Computed values

When B2O3 (I213) (no spin) is calculated with DFT (PBE), the formation energy is -2.4 eV per atom. As measured, B2O3 (hexagonal, P3121) has a formation enthalpy of -1272 kJ/mol.
We ran r2SCAN meta-GGA on a chalcopyrite CuGaTe2(110) slab and found that its ionization potential is 4.9 eV.
When Ruddlesden-Popper Ba3Zr2S7 (I4/mmm, no. 139) is calculated with r2SCAN+rVV10, the net magnetic moment is 0.0 μB per atom.
When rhombohedral MgMoN2 (R3m, no. 160) is calculated with the RPA on formation and cohesion (on PBE's orbitals), the formation energy by the RPA is -0.90 eV per atom and the cohesive energy by the RPA is 5.25 eV per atom.
When tetragonal Li2AlTaO5 (P4/nmm, no. 129) is calculated with r2SCAN+D4, the formation energy is -2.9 eV per atom.
When cubic Mn2NbSn (F-43m, no. 216) is calculated with r2SCAN meta-GGA, the largest atomic moment is 3.86 μB, the magnetisation is 0.93 T and the size of the spin polarisation at Fermi level is 51 %.
We ran r2SCAN+U on monoclinic Ba4Fe4O9 (P2/m, no. 10) and found that its volume is 16 Å³ per atom.
When cubic perovskite BaCeO3 is calculated with DD-r2SCANH with spin-orbit coupling, the calculated band gap is 4.6 eV. In the lab, BaCeO3 (Pnma) shows an optical gap of 4.1 eV (at an unstated temperature, by optical absorption spectroscopy).